{"formula": "φ-AgIn2", "case": "-4.5% biaxial strain parallel to (110), zero out-of-plane strain", "xc": "PET-OMAD-S (machine-learned potential)", "remark": "without LO-TO splitting", "ω_max(Γ) [cm^-1]": 239}
{"formula": "CdHgZn2Se4", "sg": "P-42m", "case": "with the lattice vectors of CdHgZn2S4", "xc": "PBEsol", "min. optical phonon freq. at Γ (imag. as negative) [cm^-1]": -29.19}
{"formula": "Ti3HfCN3", "sg": "P4/mmm", "xc": "r2SCAN", "mean atomic volume [Å3/atom]": 10.3}
{"formula": "Pb4SnS4Se", "sg": "R-3m", "case": "-1% isotropic strain within the (0001) plane", "xc": "PET-MAD-S 1.6 (machine-learned potential)", "min. optical phonon freq. at Γ (imag. as negative) [cm^-1]": 23.47}
{"formula": "Sn3Pb3C4Ge2", "sg": "Cm", "xc": "r2SCAN", "calculated band gap [eV]": 0.00}
{"formula": "TaVCrRu", "sg": "P4mm", "xc": "HSEsol", "min. optical phonon freq. at Γ (imag. as negative) [cm^-1]": 141.4}
{"formula": "Ca2RhPt3", "sg": "R-3m", "xc": "PET-OMat-S (machine-learned potential)", "elastic tensor component C44 [GPa]": 55.54, "ν_VRH": 0.290, "polycrystalline P-wave velocity [km s⁻¹]": 4.340, "transverse sound velocity v_t of the polycrystalline aggregate [km s⁻¹]": 2.360, "elastic-constant Debye temperature T_D [K]": 295.0}
{"formula": "LaPdP", "sg": "P63/mmc", "xc": "WC", "mean atomic volume [Å3/atom]": 20.7}
{"formula": "Al3NPAs", "sg": "P3m1", "case": "[1-100] axis strained uniaxially by +2%", "xc": "PBEsol", "remark": "without LO-TO splitting", "ω_max(Γ) [cm^-1]": 684}
{"formula": "Mg3ZnO4", "sg": "Pm-3m", "xc": "PBEsol on HSE06 bands + SOC", "directionally averaged electron mobility at 300 K [cm2/V·s]": 312.8, "electron mobility parallel to the applied stress at 300 K [cm2/V·s]": 312.8, "average μ_e perpendicular to the stress direction at T = 300 K [cm2/V·s]": 312.8}
{"formula": "VRh", "sg": "Cmmm", "case": "+4.5% biaxial strain parallel to (100), zero out-of-plane strain", "xc": "r2SCAN", "nearest-neighbor distance averaged over all atoms [Å]": 2.533, "d_min(V–first shell) [Å]": 2.356, "largest V–ligand distance in the first coordination shell [Å]": 2.913}
{"formula": "La4SnPb3O4", "sg": "I4mm", "xc": "PBEsol", "remark": "without LO-TO splitting", "ω_max(Γ) [cm^-1]": 497}
{"formula": "BaCaAu2P2", "sg": "P-3m1", "xc": "PBEsol", "incompressibility [GPa]": 72}
{"formula": "BaCaCuAg", "sg": "Amm2", "xc": "PET-OMAD-S (machine-learned potential)", "remark": "without LO-TO splitting", "ω_max(Γ) [cm^-1]": 155}
{"formula": "Y3GaO6", "sg": "Cmc21", "case": "at 4 GPa", "xc": "DD-r²SCANH+SOC", "calculated lowest direct bandgap [eV]": 6.900, "experimental value": "Y3GaO6 (Cmc21) at ambient pressure: band gap = 5.49 eV (powder, UV-visible absorption)"}
{"formula": "Ba2SrCu3O6", "sg": "C2/m", "case": "+1.6% isotropic strain within the (100) plane", "xc": "r2SCAN", "mean atomic volume [Å3/atom]": 14.7}